Computed values

When FeCo2Ga (Fm-3m) is measured, the saturation moment per atom is 1.292 μB. With r2SCAN+SOC, we obtain for Heusler FeCo2Ga a net spin moment of 1.3 μ_B/atom.
With rVV10, we obtain for SnVPt2Se8 (P2/m, No. 10) a net spin moment of 0.1 μ_B/atom.
Calculations on Cu4NiSi2S7 (C2) (at 3 GPa) with r2SCAN meta-GGA yield a net spin moment of 0.1 μ_B/atom.
Calculations on CoCu4 (P42/m, No. 84) with DFT (PBEsol) yield a net spin moment of 0.3 μ_B/atom.
With r2SCAN meta-GGA, we obtain for Mg7MnO8 (P4/mmm, No. 123) (+0.5% uniaxial deformation along [110]) a net spin moment of 0.3 μ_B/atom.
Calculations on TiMnFePt (Pmmm) (+2.4% uniaxial strain along [001], other dimensions held) with DFT (PBEsol) yield a net spin moment of 1.1 μ_B/atom.
With WC, we obtain for Pb2FeTaO6 (P4/mmm, No. 123) (remark: not the ground state) a net spin moment of 0.4 μ_B/atom.
Calculations on HfAuMn (I4mm, No. 107) (at the lattice parameters of HfPdMn) with DFT (PBEsol) yield a net spin moment of 0.0 μ_B/atom.